Simulation summary

NaCl-type potassium bromide by r2SCAN+rVV10 → cohesion energy 3.18 eV atom⁻¹; vs experimental value: cohesive energy 3.05 eV per atom
hexagonal Ti5Ge3 (P6_3/mcm) by HSE06 → magnetization M 0.06 Bohr magnetons per atom
hexagonal barium manganite (P6_3mc) by rVV10 (remark: without LO-TO splitting) → highest phonon wavenumber at q = 0 (without LO–TO splitting) 636 cm⁻¹; vs experimental value: highest zone-centre phonon 660 cm⁻¹ (single crystal, 295 K, Raman)
berthierite (FeSb2S4) (Pnma) by B3LYP → characteristic Debye temperature Θ 178 K; vs experimental value: Debye temperature 247 K (orthorhombic berthierite, ceramic, calorimetric, heat capacity below 6 K)